First-principles data

## magnesium germanium nitride (R3m, rhombohedral), (11-20) surface, 6.4 Å thick film
PET-OMat-S (machine-learned potential) results
specific surface energy: 1.16 J/m2

## trigonal lithium niobate, (11-20) surface, 10.3 Å thick film
PBE0@PBE results
ionization potential: 8.52 eV

## ordered Ge0.2Si0.8 (R-3m, rhombohedral)
GFN1-xTB (tight binding) results
calculated largest energy gap near the Fermi level: 0.491 eV
calculated occupied-unoccupied gap: 0.491 eV
observed: Ge0.2Si0.8 (alloy, amorphous): optical gap 1.62 eV (film, hydrogenated (a-Si1-xGex:H), glow discharge)

## SnPtS4, 2D slab
DFT-PBE results
m_e*: 0.51 m0

## willemite-II silicon nitride, C_N, 1 in every 16 substituted
DFT (LDA) results
total magnetic moment per cell: 1 μ_B
largest atomic spin magnetic moment: 0.480 μ_B

## InGa2As3 (P3m1, trigonal), V_As^0 (next to 1 Ga and 3 In), supercell of 24 atoms
DFT-PBE results
remark: doubtful: the moment doesn't fit the electron count, so bands are partly filled on this k-mesh
total magnetic moment per cell: 0.666 μ_B
largest atomic spin magnetic moment: 0.042 μ_B

## InAl2PAs2 (I-4m2, tetragonal)
PET-MAD-S 1.6 (machine-learned potential) results
atomic volume: 23.8 Å³/atom

## Fe2CoPt3Ni2 (Fmm2, orthorhombic)
DFT-PBEsol results
mean density of states in a window of roughly ±0.4 eV centred on E_F: 0.950 states/eV per atom
spin polarization around the Fermi energy: -48.43 %
largest atomic spin magnetic moment: 2.851 μ_B
E_mix (ref. FePt2Ni and FeCo2Ni, both Pmm2): -1.435 meV atom⁻¹

## MgRuN2 (R3m, rhombohedral), (11-20) surface, 8.2 Å thick film
DFT-PBE results
average nearest-neighbour interatomic distance: 1.903 Å
slab thickness d between the centres of the outermost atoms: 6.864 Å
minimum atomic pair distance r_min: 1.769 Å

## hcp rhenium, (10-11) surface, 10.5 Å thick film
DFT (r2SCAN) results
mean density of states in a window of roughly ±0.2 eV centred on E_F: 0.903 states/eV per atom

## Janus PtSSe, 2D slab, 3-layer slab
DFT (LDA) results
energy of cleavage: 0.45 J/m2

## In2Ga8As5Sb5 (P1, triclinic), V_As^0 (site 5 of 5), supercell of 40 atoms
DFT-PBEsol results
mean outward NN displacement Δr around the defect: -0.284 Å
maximum atomic displacement in the host lattice: 0.904 Å

## IrSbS (Pmn21, orthorhombic), (100) surface, 7.7 Å thick film
DFT (LDA) results
average nearest-neighbour interatomic distance: 2.351 Å
slab thickness d between the centres of the outermost atoms: 5.941 Å
minimum atomic pair distance r_min: 2.208 Å

## rock-salt PbSe (Fm-3m)
SevenNet-0 (machine-learned potential) results
atomic volume: 30.1 Å³/atom
observed: volume 28.45 Å³/atom (120 K, diffraction)

## Hg3S2Se (Cm), (010) surface, 19.0 Å film
DFT-PBEsol results
remark: doubtful: the gap is so narrow that the bands may be crossed or inverted
calculated band-gap energy: 0.11 eV

## TiSi, (010) film, about 8 Å thick, with Mo for the outermost Ti
AM05 results
work function: 3.96 eV

## ordered Ga0.5Al0.5P (Cm, monoclinic), V_Al^0 (site 3 of 3), supercell of 36 atoms
DFT-PBEsol results
total magnetic moment per cell: 1.073 μ_B
largest atomic spin magnetic moment: 0.160 μ_B

## InGaSeTe (Cm, monoclinic), 2D slab, 1L nanosheet
optB88-vdW results
electron affinity (EA): 4.39 eV

## Ni7Ag (Fm-3m, cubic)
DFT-PBEsol results
mean density of states in a window of roughly ±0.4 eV centred on E_F: 1.553 states/eV per atom
spin polarization around the Fermi energy: -57.82 %
largest atomic spin magnetic moment: 0.602 μ_B

## IrPt3Ge2Si2 (Pm, monoclinic), As_Ge (next to 2 Ge, 1 Ir and 5 Pt), with 12.5% arsenic
DFT (r2SCAN) results
mean density of states in a window of roughly ±0.4 eV centred on E_F: 0.262 states/eV per atom

## RuFe (Pm-3m), (110) surface, 6.3 Å film
DFT-PBE results
average nearest-neighbour interatomic distance: 2.519 Å
slab thickness d between the centres of the outermost atoms: 4.345 Å
minimum atomic pair distance r_min: 2.470 Å

## magnesium antimonide (Pn-3m, cubic)
DFT (r2SCAN) results
atomic volume: 29.0 Å³/atom
observed: Mg3Sb2 (P-3m1): volume 26.18 Å³/atom (diffraction)

## TiSeTe (R3m, rhombohedral), 2D slab, 1L nanosheet
DFT (LDA) results
remark: doubtful: the gap is so narrow that the bands may be crossed or inverted
calculated min. direct gap: 0.470 eV

## AgNO2 (Imm2), sheet, 1 layer
HSE06@PBE results
ionization potential: 7.29 eV